Simulation summary

r²SCAN gives FeNi5Zn2C2 (#139) a cell volume per atom of 10.3 Å^3/atom.

r²SCAN gives Ga2AlNSb2 (#119) a cell volume per atom of 20.5 Å^3/atom.

GGA-PBEsol gives TaNbMn (#74) a cell volume per atom of 15.5 Å^3/atom.

GGA-PBEsol gives Fe3PtNi2 (#65) a cell volume per atom of 11.7 Å^3/atom.

GGA-PBEsol gives IrSiSe (#14) a cell volume per atom of 17.0 Å^3/atom.

rVV10 gives ordered In0.6Al0.4P (#119) a cell volume per atom of 24.3 Å^3/atom.

optPBE-vdW gives Zr3S3SeTe2 (#8) a cell volume per atom of 27.4 Å^3/atom.

r²SCAN gives Mg4AsSe2Cl (#139) a cell volume per atom of 20.7 Å^3/atom.

BLYP+D3 gives POCl (#129) a cell volume per atom of 15.7 Å^3/atom.

LDA predicts that Al2Te3 (#44) has a cell volume per atom of 30.2 Å^3/atom.

GGA-PBEsol predicts that ZrNbMoRu (#216) has a cell volume per atom of 16.5 Å^3/atom.

r²SCAN predicts that La4Zr4BiPb3 (I4mm) has a cell volume per atom of 29.9 Å^3/atom.

r²SCAN gives Al4Pb (#87) a cell volume per atom of 19.6 Å^3/atom.

GGA-PBEsol gives TiZrMoSi6 (#3) a cell volume per atom of 14.4 Å^3/atom.

r²SCAN+rVV10 predicts that Bi4Sb2S3 (P-3m1) has a cell volume per atom of 28.5 Å^3/atom.

r²SCAN+D3(BJ) predicts that Ra3Sr3S2O4 (P-1) has a cell volume per atom of 23.9 Å^3/atom.

HSE predicts that NaSr2InI2Br4 (#1) (under an applied pressure of 2 GPa) has a cell volume per atom of 33.7 Å^3/atom.

r²SCAN gives Si3C2 (#8) ((001)-plane biaxial strain: +1.6%) a cell volume per atom of 12.2 Å^3/atom.

r²SCAN+D3(BJ)-ATM gives CaY2Pt2Au (#107) a cell volume per atom of 21.6 Å^3/atom.

r²SCAN predicts that CaMgC2N4 (#10) has a cell volume per atom of 12.6 Å^3/atom.

r²SCAN gives SrAgF4 (I4/mcm) a cell volume per atom of 15.4 Å^3/atom.

GGA-PBEsol predicts that InGa2P2Sb (#44) (-1.5% [010] uniaxial strain) has a cell volume per atom of 24.2 Å^3/atom.

As measured, AuZn3 (Pm-3n) has a volume of 15.43 Å³/atom (diffraction). MS-PBEl predicts that AuZn3 (#221) has a cell volume per atom of 14.6 Å^3/atom.

WC predicts that antifluorite Mg2Ge (Fm-3m) has a cell volume per atom of 21.6 Å^3/atom.

HSE gives NbCo3Al2 (#123) a cell volume per atom of 12.0 Å^3/atom.

PET-OMat-S (machine-learned potential) predicts that InGaAlSbP4 (#6) has a cell volume per atom of 24.1 Å^3/atom.

LDA gives TaNiGe (#186) a cell volume per atom of 13.9 Å^3/atom.

GGA-PBEsol gives In5P2AsN2 (#160) a cell volume per atom of 21.6 Å^3/atom.

GGA-PBEsol predicts that Be4SeS3 (Amm2) has a cell volume per atom of 15.5 Å^3/atom.

Measurements on InS (Pnnm) find a volume of 23.29 Å³/atom (diffraction). vdW-DF2 gives InS (R3m) a cell volume per atom of 29.7 Å^3/atom.

GGA-PBEsol predicts that Zr2BC (#38) has a cell volume per atom of 12.4 Å^3/atom.

As measured, unstrained HgTe (F-43m) has a volume of 33.50 Å³/atom (diffraction). MACE-MPA-0 (machine-learned potential) predicts that zinc-blende HgTe ((001)-plane biaxial strain: -4.5%) has a cell volume per atom of 35.7 Å^3/atom.